| Compound | Space group | Case | Method | Calculated band gap [eV] | lab value |
|---|---|---|---|---|---|
| GeBi₄Te₇ | No. 164 | - | revPBE | 0.46 | band gap = 0.17 eV (layered, alternating Bi2Te3 quintuple and GeBi2Te4 septuple layers, PbBi4Te7 type, single crystal, 23 K, ARPES) |
| InGaPAs | No. 156 | +2.25% uniaxial strain along [0001] | GW (G0W0 from PBE) | 0.69 | - |